Relaxed structures from a DFT study of interstitial P in ZrSiO4 (I41/amd)

They can include metastable forms and reference structures, such as a clean host or a free molecule. Learned potentials proposed many of the starting structures, and made any amorphous part.

A periodic cell (O168PSi42Zr42, charge +5), relaxed in r2SCAN:
253
Lattice="-13.2452 0 5.988 -6.6226 -13.2452 0 3.3113 3.3113 14.9701" pbc="T T T"
O -4.547 -8.208 0.304
Si -3.316 -4.882 0.711
O -6.49 -12.756 1.188
O -6.428 -10.319 1.632
P -7.299 -11.62 1.752
O -3.312 -6.116 1.784
O -3.314 -3.704 1.818
O -10.074 -12.795 1.87
Si -6.615 -4.931 2.24
Zr -3.326 -1.647 2.255
O -5.386 -8.346 2.632
O -7.864 -8.136 2.591
O -1.205 -1.631 2.65
O -5.403 -1.641 2.678
Si -5.161 -10.061 3.001
O -7.926 -11.721 3.104
O -7.831 -4.974 3.312
O -5.397 -4.987 3.312
O -12.088 -11.6 3.378
Si -6.721 -8.167 3.688
Zr -9.939 -4.943 3.736
Si -6.626 -1.632 3.747
Zr -10.067 -11.587 3.805
Zr -3.308 -4.925 3.759
O -3.326 -7.111 4.103
O -9.89 -9.487 4.163
O -9.937 -7.049 4.161
O -9.931 -2.855 4.164
O -3.312 -2.865 4.166
O -3.306 -0.429 4.178
O -6.409 -9.673 4.291
O -13.248 -9.508 4.817
O -13.261 -7.08 4.813
O -6.619 -2.863 4.809
O 0.016 -0.457 4.797
O -6.644 -0.421 4.833
O -6.634 -7.109 4.851
Si -9.908 -8.269 5.23
Zr -13.244 -4.998 5.222
Zr -6.631 -4.917 5.237
Si -3.308 -1.651 5.249
Si -9.928 -1.637 5.234
Zr -6.561 -11.72 5.268
Zr -13.282 -11.589 5.29
O -17.798 -11.621 5.625
O -8.683 -11.582 5.593
O -8.711 -4.975 5.65
O -4.538 -4.986 5.648
O -2.107 -4.98 5.641
O -11.147 -11.585 5.685
O -11.158 -4.982 5.657
O -15.382 -11.445 5.772
O -15.349 -8.287 6.287
O -11.124 -8.282 6.305
O -8.655 -8.314 6.261
O -4.605 -8.296 6.282
O -8.72 -1.658 6.32
O -4.531 -1.652 6.314
O -2.082 -1.666 6.308
O -11.156 -1.628 6.306
Si -9.882 -11.593 6.719
Zr -13.198 -8.29 6.701
Si -9.933 -4.994 6.721
Si -3.317 -4.984 6.727
Zr -13.232 -1.755 6.746
Zr -6.617 -1.643 6.746
Si -16.643 -11.585 6.775
Zr -6.638 -8.206 6.824
O -6.601 -10.363 7.059
O -6.626 -3.733 7.147
O 0.011 0.435 7.144
O -13.204 -10.36 7.168
O -13.276 -6.221 7.154
O -6.629 -6.162 7.17
O -13.248 -3.78 7.162
O -6.639 0.451 7.173
O -9.889 -10.372 7.785
O -17.026 -10.311 7.831
O -9.916 -6.219 7.788
O -3.312 -6.223 7.776
O -9.944 -3.774 7.791
O -3.319 -3.767 7.801
O -3.259 0.432 7.785
O -9.904 0.462 7.849
Zr -16.426 -8.081 8.115
Si -13.213 -11.577 8.243
Si -6.597 -11.561 8.195
Zr -9.951 -8.299 8.229
Zr -3.319 -8.303 8.206
Si -13.254 -5.008 8.232
Si -6.63 -4.933 8.238
Zr -9.92 -1.725 8.21
Zr -3.312 -1.666 8.226
O -12.038 -8.28 8.635
O -7.854 -8.275 8.641
O -5.419 -8.275 8.645
O -12.014 -1.692 8.645
O -1.218 -1.668 8.646
O -14.482 -8.355 8.659
O -7.847 -1.663 8.661
O -5.407 -1.64 8.657
O -12 -11.609 9.311
O -14.461 -11.522 9.29
O -14.483 -4.991 9.292
O -12.034 -5.007 9.297
O -7.85 -4.951 9.303
O -5.41 -4.952 9.304
O -1.191 1.689 9.27
O 1.24 1.678 9.271
O -18.486 -11.63 9.439
Si -13.239 -8.306 9.723
Si -6.638 -8.274 9.707
Zr -9.941 -5.018 9.721
Zr -3.323 -4.967 9.717
Si -13.235 -1.688 9.716
Si -0.001 -1.659 9.721
Si -6.623 -1.648 9.733
Zr -3.273 1.638 9.71
Zr -16.406 -11.857 9.885
O -16.948 -9.568 10.06
O -9.963 -9.517 10.137
O -9.964 -7.093 10.14
O -3.367 -7.069 10.128
O -9.942 -2.959 10.149
O -3.296 -0.44 10.139
O -3.319 -2.887 10.154
O -9.909 -0.566 10.183
O -13.223 -9.524 10.789
O -6.643 -9.494 10.771
O -13.281 -7.085 10.784
O -6.654 -7.056 10.771
O -13.254 -2.898 10.791
O -6.612 -2.868 10.806
O -6.652 -0.424 10.8
O 0.003 -0.432 10.79
Si -16.665 -8.319 11.174
Si -9.998 -8.306 11.212
Si -3.381 -8.286 11.178
Zr -13.245 -4.99 11.219
Zr -6.63 -4.942 11.217
Si -3.312 -1.658 11.214
Zr 0.027 1.64 11.202
Si -9.932 -1.793 11.262
Zr -6.538 1.645 11.253
O -11.161 -5.014 11.65
O 2.102 1.631 11.642
O -2.05 1.68 11.639
O -17.729 -11.692 11.729
O -15.295 -11.628 11.687
O -8.712 -5.015 11.656
O -4.544 -5.023 11.655
O -2.108 -5.007 11.66
O -4.486 1.658 11.653
O -15.404 -8.419 12.184
O -11.194 -8.296 12.303
O -8.769 -8.294 12.284
O -4.552 -8.279 12.345
O -11.16 -1.713 12.307
O -8.711 -1.732 12.316
O -2.095 -1.652 12.292
O -4.53 -1.637 12.292
Zr -6.744 -8.271 12.58
Zr -13.284 -8.3 12.692
Si -9.939 -5.005 12.719
Si -3.33 -5.009 12.719
Zr -13.247 -1.707 12.742
Zr -6.621 -1.664 12.73
Zr 0.002 -1.635 12.706
Si -3.263 1.679 12.718
Si -9.884 1.613 12.787
O -13.228 -10.379 13.143
O -13.284 -6.217 13.133
O -13.258 -3.779 13.137
O -6.62 -3.776 13.143
O 0.019 0.478 13.14
O -6.543 -10.302 13.154
O -6.586 -6.237 13.151
O -6.587 0.43 13.156
O -16.53 -10.388 13.81
O -9.894 -10.348 13.794
O -9.929 -6.223 13.799
O -9.948 -3.786 13.795
O -3.354 -3.759 13.773
O -9.87 0.397 13.84
O -3.281 0.462 13.791
O -3.311 -6.215 13.856
Zr -3.167 -8.361 14.005
Zr -9.979 -8.282 14.231
Si -13.267 -4.999 14.209
Si -6.646 -5 14.205
Zr -9.927 -1.694 14.239
Zr -3.311 -1.598 14.181
Si -6.6 1.653 14.227
Si 0.025 1.703 14.211
O -14.489 -8.291 14.612
O -12.039 -8.282 14.636
O -7.624 -8.257 14.563
O -12.026 -1.665 14.64
O -7.829 -1.658 14.64
O -5.385 -1.666 14.647
O -1.226 -1.615 14.624
O -14.483 -4.982 15.287
O -12.044 -4.996 15.279
O -7.858 -4.974 15.285
O -5.422 -5.03 15.286
O -7.821 1.66 15.3
O -5.378 1.67 15.294
O -1.197 1.686 15.285
O 1.241 1.727 15.299
O -5.019 -8.105 15.485
Zr -3.372 -4.823 15.62
Si -13.27 -8.281 15.697
Zr -9.963 -4.972 15.705
Si -6.613 -1.64 15.712
Zr -9.911 1.622 15.729
Zr -3.295 1.669 15.72
Si -6.71 -8.226 15.855
O -16.621 -9.512 16.127
O -9.912 -9.48 16.142
O -9.914 -7.071 16.146
O -9.938 -2.895 16.14
O -3.272 -2.851 16.131
O -3.304 -0.414 16.135
O -9.931 -0.456 16.154
O -13.254 -9.49 16.782
O -13.267 -7.065 16.776
O -13.254 -2.874 16.784
O -6.627 -2.862 16.783
O -6.608 -0.426 16.79
O -6.824 -7.017 16.89
Si -9.957 -8.277 17.23
Zr -13.265 -4.957 17.189
Zr -6.705 -4.91 17.22
Si -9.934 -1.678 17.216
Zr -6.607 1.661 17.209
O -11.183 -5 17.633
O -8.746 -4.954 17.641
O -8.703 1.657 17.648
O -4.526 1.683 17.64
O -15.358 -8.296 18.211
O -11.179 -8.273 18.306
O -11.152 -1.675 18.289
O -8.714 -1.675 18.29
Zr -13.211 -8.263 18.669
Si -9.969 -4.982 18.705
Si -9.93 1.615 18.703
O -13.292 -6.19 19.129
O -13.243 -3.733 19.115
O -6.606 2.914 19.153
O -9.928 0.42 19.798
O -9.948 2.857 19.772
Si -13.27 -4.951 20.171
O -12.024 -1.614 20.619

A periodic cell (O168PSi42Zr42, charge +5), relaxed in r2SCAN:
253
Lattice="-13.2452 0 5.988 -6.6226 -13.2452 0 3.3113 3.3113 14.9701" pbc="T T T"
O -4.522 -8.217 0.319
Si -3.31 -4.851 0.705
O -6.641 -12.736 1.202
O -6.384 -10.311 1.694
O -9.936 -12.782 1.821
O -3.294 -6.087 1.781
O -3.317 -3.691 1.827
Si -6.612 -4.93 2.24
Zr -3.325 -1.621 2.244
P -6.682 -11.722 2.289
O -7.835 -8.141 2.594
O -5.345 -8.269 2.659
O -1.207 -1.651 2.665
O -5.403 -1.62 2.679
Si -5.078 -9.929 3.038
O -7.803 -11.763 3.278
O -12.066 -11.584 3.325
O -7.825 -4.978 3.316
O -5.393 -4.998 3.314
Zr -10.043 -11.59 3.723
Si -6.706 -8.144 3.703
Zr -9.938 -4.958 3.732
Si -6.629 -1.631 3.743
Zr -3.306 -4.904 3.768
O -9.873 -9.507 4.141
O -3.306 -7.128 4.101
O -9.907 -7.069 4.157
O -9.939 -2.865 4.168
O -3.317 -2.855 4.168
O -3.304 -0.415 4.169
O -6.33 -9.661 4.292
O -13.244 -9.509 4.814
O -13.233 -7.082 4.806
O -6.614 -2.861 4.809
O 0.023 -0.461 4.82
O -6.651 -0.419 4.828
O -6.643 -7.104 4.877
Si -9.887 -8.292 5.222
Zr -13.241 -5 5.212
Zr -6.631 -4.909 5.241
Si -9.939 -1.645 5.236
Si -3.31 -1.636 5.245
Zr -13.292 -11.587 5.269
Zr -6.659 -11.727 5.367
O -8.719 -11.576 5.63
O -4.538 -4.986 5.649
O -2.108 -4.977 5.64
O -17.886 -11.606 5.682
O -11.169 -11.583 5.65
O -11.155 -5.002 5.654
O -8.708 -4.98 5.653
O -15.418 -11.441 5.772
O -8.637 -8.35 6.263
O -15.328 -8.27 6.273
O -11.103 -8.296 6.297
O -4.606 -8.282 6.286
O -8.727 -1.662 6.322
O -2.081 -1.652 6.304
O -11.161 -1.64 6.319
O -4.532 -1.641 6.31
Si -9.944 -11.593 6.722
Zr -13.167 -8.292 6.689
Si -9.933 -5.008 6.72
Si -3.317 -4.983 6.729
Zr -13.252 -1.766 6.74
Zr -6.619 -1.642 6.74
Si -16.685 -11.581 6.759
Zr -6.631 -8.186 6.868
O -6.601 -10.37 7.085
O -13.211 -10.359 7.163
O -13.279 -6.226 7.152
O -6.627 -6.152 7.181
O -13.233 -3.784 7.164
O -6.628 -3.728 7.152
O -6.644 0.45 7.165
O -0.008 0.439 7.18
O -9.927 -10.375 7.792
O -9.907 -6.231 7.787
O -3.314 -6.224 7.771
O -9.952 -3.786 7.791
O -3.321 -3.766 7.801
O -3.294 0.431 7.786
O -17.005 -10.315 7.89
O -9.931 0.473 7.853
Zr -16.382 -8.025 8.086
Si -13.197 -11.58 8.229
Si -6.607 -11.554 8.237
Zr -9.934 -8.308 8.245
Zr -3.307 -8.306 8.208
Si -13.25 -5.014 8.232
Si -6.628 -4.923 8.25
Zr -9.924 -1.747 8.201
Zr -3.315 -1.668 8.229
O -12.024 -8.283 8.633
O -1.22 -1.671 8.647
O -14.465 -8.36 8.657
O -7.836 -8.273 8.676
O -5.411 -8.273 8.678
O -7.856 -1.655 8.66
O -12.024 -1.64 8.653
O -5.413 -1.641 8.651
O -18.638 -11.68 9.264
O -12.003 -11.61 9.312
O -14.449 -11.532 9.283
O -14.481 -4.994 9.292
O -12.032 -5.019 9.297
O -5.406 -4.952 9.31
O -7.852 -4.95 9.308
O -1.208 1.702 9.288
O 1.234 1.685 9.294
Si -13.221 -8.312 9.725
Zr -9.938 -5.027 9.729
Zr -3.321 -4.974 9.722
Si -13.241 -1.697 9.733
Si -6.627 -1.652 9.73
Si -0.004 -1.656 9.725
Zr -3.279 1.638 9.72
Zr -16.346 -11.869 9.841
Si -6.624 -8.274 9.766
O -16.963 -9.607 10.097
O -9.942 -9.519 10.146
O -9.944 -7.095 10.148
O -3.319 -7.073 10.111
O -9.955 -2.951 10.139
O -3.3 -0.444 10.136
O -3.322 -2.889 10.153
O -9.915 -0.557 10.174
O -13.218 -9.534 10.785
O -6.629 -9.497 10.818
O -13.271 -7.092 10.785
O -6.637 -7.052 10.817
O -13.246 -2.908 10.799
O -6.616 -2.867 10.805
O -6.657 -0.421 10.792
O 0.002 -0.428 10.79
Si -16.655 -8.309 11.193
Si -9.951 -8.307 11.23
Si -3.328 -8.294 11.162
Zr -13.246 -5.004 11.222
Zr -6.636 -4.957 11.231
Si -3.313 -1.661 11.214
Zr 0.018 1.658 11.233
Si -9.939 -1.789 11.258
Zr -6.53 1.642 11.266
O -17.756 -11.689 11.618
O -11.166 -5.009 11.649
O -8.725 -4.995 11.65
O -2.064 1.664 11.645
O -15.316 -11.638 11.666
O -4.542 -5.024 11.661
O -2.101 -5.002 11.658
O 2.104 1.641 11.651
O -4.492 1.651 11.654
O -15.393 -8.432 12.186
O -11.173 -8.299 12.297
O -8.73 -8.294 12.301
O -4.539 -8.295 12.259
O -11.168 -1.713 12.301
O -8.716 -1.721 12.307
O -2.096 -1.652 12.291
O -4.531 -1.635 12.29
Zr -13.254 -8.304 12.703
Zr -6.669 -8.27 12.716
Si -9.945 -4.997 12.721
Si -3.321 -5.002 12.718
Zr -6.62 -1.663 12.727
Zr 0.001 -1.637 12.698
Si -9.939 1.611 12.738
Si -3.272 1.673 12.726
Zr -13.25 -1.73 12.755
O -13.234 -10.388 13.139
O -13.285 -6.22 13.131
O -13.262 -3.785 13.139
O -6.627 -3.752 13.145
O 0.009 0.457 13.146
O -6.59 -10.345 13.161
O -6.635 -6.196 13.151
O -6.594 0.428 13.15
O -16.587 -10.393 13.766
O -9.915 -10.359 13.801
O -9.941 -6.208 13.801
O -9.95 -3.775 13.793
O -3.336 -3.749 13.773
O -9.933 0.399 13.801
O -3.291 0.455 13.797
O -3.307 -6.191 13.867
Zr -3.346 -8.346 14.044
Zr -9.953 -8.28 14.232
Si -13.268 -5.006 14.213
Si -6.65 -4.973 14.209
Zr -9.928 -1.692 14.235
Zr -3.312 -1.595 14.182
Si -6.612 1.646 14.227
Si 0.011 1.674 14.223
O -14.482 -8.3 14.604
O -12.046 -8.287 14.631
O -7.822 -8.262 14.641
O -12.031 -1.669 14.638
O -7.833 -1.653 14.641
O -5.386 -1.664 14.648
O -1.223 -1.609 14.627
O -5.335 -8.226 14.695
O -14.484 -4.985 15.287
O -12.047 -4.993 15.282
O -7.851 -4.971 15.299
O -5.411 -4.98 15.273
O -7.842 1.649 15.285
O -5.397 1.659 15.3
O -1.207 1.68 15.299
O 1.236 1.671 15.299
Zr -3.371 -4.82 15.612
Si -13.267 -8.287 15.698
Si -6.611 -8.254 15.712
Zr -9.963 -4.981 15.703
Si -6.615 -1.648 15.713
Zr -9.921 1.624 15.719
Zr -3.309 1.678 15.721
O -16.562 -9.518 16.1
O -9.933 -2.896 16.137
O -3.267 -2.849 16.127
O -9.933 -0.455 16.143
O -3.301 -0.412 16.14
O -9.963 -9.49 16.154
O -9.965 -7.06 16.154
O -13.267 -9.496 16.787
O -13.274 -7.071 16.78
O -6.586 -7.049 16.804
O -13.255 -2.874 16.784
O -6.62 -2.872 16.784
O -6.613 -0.435 16.794
Si -9.982 -8.274 17.223
Zr -13.26 -4.963 17.19
Zr -6.681 -4.941 17.201
Si -9.931 -1.676 17.21
Zr -6.616 1.657 17.211
O -11.173 -4.984 17.637
O -8.725 -4.989 17.637
O -8.705 1.654 17.645
O -4.535 1.669 17.645
O -15.366 -8.294 18.247
O -11.186 -8.275 18.325
O -11.149 -1.676 18.285
O -8.711 -1.675 18.283
Zr -13.263 -8.268 18.687
Si -9.951 -4.985 18.697
Si -9.925 1.622 18.709
O -13.289 -6.19 19.129
O -13.245 -3.73 19.116
O -6.621 2.909 19.162
O -9.92 0.412 19.794
O -9.94 2.842 19.8
Si -13.261 -4.952 20.164
O -12.017 -1.604 20.619

A periodic cell (O64PSi16Zr16, charge -2, atomic moments summing to 0.8 μB), relaxed in r2SCAN with forces of up to 0.16 eV/Å left:
97
Lattice="6.6226 -6.6226 5.988 6.6226 6.6226 5.988 -6.6226 -6.6226 5.988" pbc="T T T"
O -1.197 -1.622 2.66
O 1.207 -2.073 2.754
Si -0.001 -1.732 3.753
Zr 3.352 1.696 3.767
O 3.337 -2.843 4.165
O 3.229 -0.409 4.178
O 0.078 -0.462 4.774
O -0.118 -2.894 4.884
Si 3.299 -1.635 5.239
Zr -0.041 -4.973 5.262
O -4.455 -4.508 5.467
O 4.467 -4.835 5.57
O -2.129 -5.003 5.653
O 2.056 -4.943 5.676
O 4.537 1.636 5.673
O 2.099 1.661 5.719
O 2.086 -1.681 6.319
O 4.527 -1.608 6.304
Si -3.4 -4.961 6.721
Si 3.314 -4.936 6.706
Zr -0.009 -1.652 6.732
Zr 6.626 -1.676 6.732
Zr 6.633 4.961 6.726
Si 3.33 1.654 6.757
O 6.005 -6.079 7.055
O 6.566 2.829 7.135
O 0.018 -6.175 7.196
O -0.019 -3.741 7.181
O 6.662 -3.732 7.175
O 6.649 0.413 7.172
P -5.017 -6.396 7.366
O 3.298 -6.162 7.776
O -3.347 -3.713 7.811
O 3.35 -3.729 7.789
O 3.33 0.432 7.822
O 3.334 2.886 7.811
O -2.806 -6.054 7.941
Zr -3.362 -8.263 8.223
Zr 3.336 -8.25 8.217
Si 6.723 -5.01 8.238
Zr 3.314 -1.642 8.235
Si 6.623 1.642 8.236
Si 0.022 -4.948 8.263
O -1.225 -1.638 8.648
O -1.218 -8.276 8.656
O 1.23 -8.284 8.671
O 1.218 -1.687 8.656
O 7.842 -1.65 8.685
O 5.407 -1.62 8.653
O 5.467 -4.994 9.335
O 1.274 -4.945 9.298
O 5.405 1.644 9.31
O 7.837 1.652 9.311
O -1.142 -4.87 9.389
O 7.821 -4.657 9.489
Si -0.006 -8.271 9.728
Zr 3.378 -4.957 9.706
Si -0.007 -1.656 9.723
Si 6.61 -1.64 9.744
Zr 3.305 1.711 9.744
Zr 9.928 1.691 9.718
O 3.434 -9.408 10.08
O 3.311 -7.015 10.149
O 3.434 -2.877 10.083
O 9.96 -2.844 10.16
O 3.212 -0.445 10.205
O 9.926 -0.41 10.165
O -0.043 -9.484 10.801
O 0.006 -7.046 10.793
O -0.039 -2.865 10.796
O 0.015 -0.428 10.774
O 6.619 -0.412 10.808
O 6.536 -2.817 10.858
Zr -0.009 -11.58 11.235
Si 3.323 -8.248 11.208
Zr 0.032 -4.95 11.24
Zr 6.645 -4.937 11.22
Si 3.302 -1.721 11.218
Si 9.919 -1.631 11.232
O 2.115 -4.963 11.649
O 4.544 -4.964 11.65
O 2.108 -2.108 12.221
O 2.089 -8.261 12.267
O 4.523 -8.239 12.301
O 11.127 -1.664 12.303
O 4.506 -1.6 12.304
O 8.689 -1.644 12.291
Si 3.329 -4.962 12.725
Zr 6.591 -1.642 12.741
O 6.617 -6.198 13.138
O 6.613 -3.742 13.16
O 3.299 -6.194 13.784
O 3.391 -3.775 13.828
Zr 3.301 -8.277 14.218
Si 6.621 -4.979 14.212
O 5.413 -4.993 15.292
O 7.851 -4.989 15.254

A periodic cell (O168PSi42Zr42, charge -3), relaxed in r2SCAN:
253
Lattice="-13.2452 0 5.988 -6.6226 -13.2452 0 3.3113 3.3113 14.9701" pbc="T T T"
O -4.551 -8.284 0.319
Si -3.316 -4.981 0.756
O -7.27 -12.67 0.955
O -6.635 -10.36 1.163
O -9.983 -12.807 1.784
O -3.322 -6.202 1.825
O -3.314 -3.756 1.822
Si -6.631 -11.644 2.237
Si -6.623 -4.972 2.241
Zr -3.274 -1.646 2.228
O -7.864 -8.267 2.67
O -5.429 -8.263 2.697
O -5.388 -1.651 2.659
O -1.189 -1.604 2.687
O -7.883 -11.654 3.333
O -12.04 -11.584 3.313
O -7.845 -4.97 3.309
O -5.404 -4.955 3.31
O -5.581 -11.035 3.523
Zr -9.937 -11.598 3.744
Zr -9.935 -4.981 3.736
Zr -3.314 -4.982 3.736
Si -6.605 -1.648 3.736
Si -6.658 -8.26 3.761
O -9.869 -2.914 4.098
O -9.942 -9.495 4.173
O -9.953 -7.066 4.17
O -3.325 -7.06 4.179
O -3.288 -2.88 4.164
O -3.328 -0.442 4.157
O -13.269 -9.487 4.814
O -13.257 -7.045 4.819
O -6.627 -7.011 4.805
O -6.599 -2.873 4.798
O 0.099 -0.455 4.799
O -6.621 -0.432 4.81
O -6.811 -9.39 4.918
Zr -13.308 -11.586 5.246
Zr -6.63 -11.529 5.215
Si -9.962 -8.28 5.249
Zr -6.626 -4.948 5.237
Si -9.914 -1.738 5.219
Si -3.309 -1.658 5.233
Zr -13.252 -4.932 5.26
O -17.763 -11.489 5.536
O -15.393 -11.582 5.607
O -11.177 -11.573 5.658
O -8.741 -11.589 5.67
O -11.15 -4.968 5.662
O -8.717 -4.973 5.662
O -4.536 -4.961 5.661
O -2.099 -4.983 5.67
O -11.133 -1.935 6.243
O -15.355 -8.27 6.306
O -11.19 -8.29 6.311
O -4.555 -8.294 6.304
O -8.766 -8.236 6.346
O -8.68 -1.735 6.266
O -4.528 -1.671 6.307
O -2.096 -1.622 6.316
Si -9.964 -11.582 6.731
Zr -13.278 -8.274 6.741
Zr -6.663 -8.26 6.745
Si -9.934 -4.959 6.743
Si -3.321 -4.97 6.735
Zr -6.631 -1.637 6.744
Si -16.621 -11.733 6.78
Zr -13.175 -1.544 6.781
O -13.307 -3.753 7.125
O -13.301 -10.369 7.16
O -6.63 -10.359 7.183
O -13.25 -6.183 7.173
O -6.633 -6.177 7.166
O -6.606 -3.746 7.153
O -6.533 0.443 7.164
O -0.01 0.424 7.183
O -16.551 -10.386 7.774
O -9.949 -10.363 7.81
O -9.958 -6.193 7.804
O -3.331 -6.19 7.805
O -9.89 -3.773 7.84
O -3.307 -3.749 7.807
O -9.125 0.438 7.769
O -3.326 0.445 7.811
P -11.55 0.314 7.961
Si -13.284 -11.588 8.244
Zr -16.583 -8.345 8.24
Zr -9.965 -8.269 8.237
Zr -3.338 -8.293 8.223
Si -6.628 -4.955 8.232
Si -13.257 -4.941 8.227
Zr -9.918 -1.599 8.241
Zr -3.306 -1.646 8.224
Si -0.01 1.652 8.235
O -7.789 -1.719 8.645
O -14.482 -8.27 8.662
O -12.049 -8.279 8.665
O -7.868 -8.271 8.667
O -5.424 -8.274 8.66
O -5.367 -1.657 8.675
O -1.221 -1.656 8.663
O -12.012 -2.13 8.757
O -12.025 -11.579 9.293
O -14.474 -4.953 9.309
O -12.046 -4.979 9.316
O -7.838 -4.975 9.314
O -5.406 -4.956 9.302
O 1.209 1.65 9.316
O -1.23 1.658 9.311
O -14.425 -11.478 9.397
Zr -16.629 -11.644 9.642
Zr -9.955 -11.584 9.726
Si -13.269 -8.27 9.737
Si -6.642 -8.278 9.73
Zr -3.323 -4.968 9.728
Zr -9.949 -4.942 9.716
Si -13.212 -1.716 9.748
Si -6.6 -1.662 9.732
Si 0 -1.656 9.731
O -16.547 -9.502 10.147
O -3.35 -7.059 10.139
O -9.957 -9.493 10.159
O -9.96 -7.051 10.157
O -9.86 -2.905 10.197
O -3.302 -2.874 10.156
O -9.798 -0.459 10.214
O -3.299 -0.431 10.156
O -13.235 -9.469 10.831
O -6.647 -9.5 10.797
O -6.639 -7.055 10.796
O -13.276 -7.05 10.808
O -6.602 -2.874 10.817
O -6.614 -0.441 10.804
O 0.003 -0.434 10.801
O -13.355 -2.884 10.878
Zr -13.274 -11.576 11.222
Si -16.575 -8.296 11.22
Si -9.963 -8.27 11.226
Si -3.336 -8.281 11.212
Zr -13.26 -4.962 11.236
Zr -6.643 -4.958 11.226
Si -3.303 -1.652 11.224
Zr 0 1.661 11.23
Si -9.888 -1.68 11.25
O -4.548 -4.958 11.645
O -2.111 -4.963 11.646
O -4.532 1.654 11.648
O -17.785 -11.649 11.672
O -15.31 -11.6 11.71
O -11.172 -4.957 11.662
O -8.729 -4.972 11.658
O -2.091 1.663 11.657
O 2.097 1.685 11.655
O -15.361 -8.286 12.307
O -11.178 -8.269 12.303
O -8.745 -8.275 12.297
O -4.563 -8.289 12.275
O -11.129 -1.686 12.307
O -4.52 -1.652 12.297
O -2.085 -1.649 12.298
O -8.694 -1.688 12.352
Zr -13.27 -8.279 12.73
Zr -6.66 -8.256 12.717
Si -9.949 -4.969 12.726
Si -3.33 -4.955 12.72
Zr 0.003 -1.654 12.729
Zr -13.236 -1.639 12.719
Zr -6.612 -1.646 12.728
Si -9.939 1.632 12.72
Si -3.317 1.654 12.722
O -6.685 -6.15 13.114
O 0.004 0.441 13.14
O -13.236 -10.363 13.163
O -6.615 -10.362 13.159
O -13.258 -6.188 13.159
O -13.251 -3.744 13.173
O -6.625 -3.731 13.159
O -6.606 0.428 13.164
O -16.583 -10.386 13.798
O -9.946 -10.371 13.795
O -9.958 -6.19 13.797
O -3.347 -6.168 13.787
O -9.941 -3.759 13.81
O -3.318 -3.734 13.786
O -9.935 0.423 13.818
O -3.312 0.434 13.794
Zr -9.964 -8.28 14.224
Zr -3.382 -8.267 14.222
Si -13.255 -4.968 14.23
Si -6.641 -4.96 14.218
Zr -9.93 -1.661 14.232
Zr -3.307 -1.661 14.224
Si -6.618 1.655 14.223
Si 0.019 1.654 14.226
O -5.535 -8.09 14.532
O -5.398 -1.666 14.645
O -14.49 -8.282 14.651
O -12.052 -8.279 14.65
O -7.908 -8.279 14.656
O -12.022 -1.662 14.653
O -7.841 -1.665 14.66
O -1.226 -1.65 14.651
O -14.478 -4.973 15.297
O -12.035 -4.971 15.301
O -7.858 -4.97 15.295
O -5.422 -4.97 15.289
O -1.218 1.647 15.281
O 1.226 1.621 15.302
O -7.844 1.653 15.286
O -5.398 1.653 15.295
Si -13.27 -8.284 15.727
Si -6.654 -8.259 15.699
Zr -9.947 -4.971 15.724
Zr -3.322 -5.005 15.727
Si -6.617 -1.667 15.717
Zr -9.938 1.652 15.714
Zr -3.3 1.657 15.719
O -16.583 -9.5 16.123
O -9.955 -9.496 16.14
O -9.958 -7.056 16.145
O -3.314 -2.878 16.14
O -3.315 -0.437 16.14
O -9.933 -2.878 16.15
O -9.945 -0.44 16.151
O -13.26 -9.512 16.783
O -13.262 -7.052 16.779
O -6.644 -7.056 16.795
O -13.249 -2.875 16.792
O -6.62 -2.886 16.79
O -6.617 -0.443 16.773
Si -9.948 -8.278 17.218
Zr -13.257 -4.973 17.223
Zr -6.633 -4.979 17.22
Si -9.936 -1.658 17.224
Zr -6.615 1.653 17.213
O -8.726 -4.966 17.645
O -11.159 -4.947 17.638
O -8.712 1.628 17.618
O -4.512 1.663 17.63
O -15.355 -8.273 18.238
O -11.17 -8.279 18.277
O -11.16 -1.661 18.286
O -8.711 -1.655 18.285
Zr -13.277 -8.278 18.742
Si -9.947 -4.953 18.72
Si -9.917 1.655 18.712
O -13.24 -6.15 19.099
O -13.272 -3.735 19.144
O -6.644 2.825 19.144
O -9.958 0.429 19.76
O -9.849 2.881 19.769
Si -13.264 -4.967 20.208
O -12.044 -1.675 20.626
